Calculations on Mg2Cr3CoO8 (C2/m) with PBE+U yield a magnetic moment of 0.2 μB/atom.

With r²SCAN, we obtain for NiCr3C4 (Pmmm) a magnetic moment of 0.7 μB/atom.

With PBEsol, we obtain for CrYGe₃ (P6₃/mmc) a magnetic moment of 0.3 μB/atom.

Calculations on ZnCo₃N (Pm3̄m) with WC yield a magnetic moment of 0.6 μB/atom.

With SCAN, we obtain for CoAl (P213) a magnetic moment of 0.2 μB/atom.

Calculations on CrTiCN (Cm) (-1.2% biaxial strain in the (001) plane) with LDA yield a magnetic moment of 0.0 μB/atom.

Calculations on CoAg₅F₈ (R3̄m) with r²SCAN yield a magnetic moment of 0.3 μB/atom.

With RPBE, we obtain for Co₃VN (Pm3̄m) ((001) plane strained biaxially by +1.5%) a magnetic moment of 1.0 μB/atom.

With PBE, we obtain for C15b Ni₅Hf (under uniaxial strain of +3% in the [110] direction) (remark: doubtful) a magnetic moment of 0.1 μB/atom.

With vdW-DF-C09, we obtain for VTiO₄ (P2₁/c) a magnetic moment of 0.2 μB/atom.

Calculations on NaNdS2 (R-3m) with r2SCAN+D3(BJ)-ATM yield a magnetic moment of 0.8 μB/atom.

Calculations on KPtFeF5 (Imma) with r²SCAN yield a magnetic moment of 0.0 μB/atom.

Calculations on NbCrF₆ (I4/mmm) ((001) plane strained biaxially by +3%) with r²SCAN yield a magnetic moment of 0.4 μB/atom.

With PBE, we obtain for CdFe₂Ca₅ (I4/mcm) a magnetic moment of 0.5 μB/atom.

With PBE+D3(BJ), we obtain for ReTiS₂Se₂ (P6̄m2) (at the lattice parameters of WReS₂Se₂) a magnetic moment of 0.0 μB/atom.

Calculations on CoFeB (Ima2) ((001) plane strained biaxially by +1.5%) with PBEsol yield a magnetic moment of 1.0 μB/atom.

With r2SCAN+rVV10, we obtain for NiVSbO6 (Cc) (on the lattice of NiVBiO6) a magnetic moment of 0.2 μB/atom.

Experiment gives FeCl2 (R-3m) a saturation moment per atom of 1.467 μB (single crystal, in a saturating field, 4.2 K, saturation magnetisation above the metamagnetic transition). Calculations on CdI2-type FeCl₂ with rev-vdW-DF2 yield a magnetic moment of 1.3 μB/atom.

With PBE, we obtain for Hf3CoPd2Si3 (P21/m) a magnetic moment of 0.0 μB/atom.

In the lab, unstrained Co (P63/mmc) shows a saturation moment per atom of 1.7 μB (0 K). Calculations on hcp Co (P6₃/mmc) ((0001) plane strained biaxially by +2%) with PBEsol yield a magnetic moment of 1.6 μB/atom.

Calculations on SnCo₃Rb₂F₁₂ (R3̄m) with PBE+U yield a magnetic moment of 0.5 μB/atom.

Calculations on Ni₂CoRu (Cc) (under uniaxial strain of +1.2% in the [100] direction) with r²SCAN yield a magnetic moment of 1.0 μB/atom.

With LDA (VWN), we obtain for Co₅Ir (C2/m) (uniaxial [100] strain of +1.5%, laterally clamped) a magnetic moment of 1.3 μB/atom.

With AM05, we obtain for H₂InCrO₄ (Pm) a magnetic moment of 0.4 μB/atom.

Experimentally, PtFe (P4/mmm) has a net moment of 1.7 μB/atom. Calculations on L10 PtFe with SCAN yield a magnetic moment of 1.7 μB/atom.

Calculations on SnAlMn₆ (P6̄m2) with SCAN (remark: not the ground state) yield a magnetic moment of 2.3 μB/atom.

With PBEsol, we obtain for a freestanding sheet of V₃S₂Se₄ (at the lattice parameters of Sn₃S₂Se₄) a magnetic moment of 0.4 μB/atom.

With PBE, we obtain for Co₃V₃AsP (C2) a magnetic moment of 0.1 μB/atom.

Experiment gives Ni5Gd (P6/mmm) a saturation moment per atom of 1.033 μB. With PBEsol, we obtain for Ni₅Gd (P6/mmm) a magnetic moment of 1.4 μB/atom.

Calculations on Cr₂Cl₃I₃ (Amm2) with HSE03 yield a magnetic moment of 0.8 μB/atom.

Calculations on Na2NiV3O10 (Pm) with r²SCAN yield a magnetic moment of 0.2 μB/atom.

With LDA, we obtain for Ag₃IrN (Pm3̄m) (remark: doubtful) a magnetic moment of 0.0 μB/atom.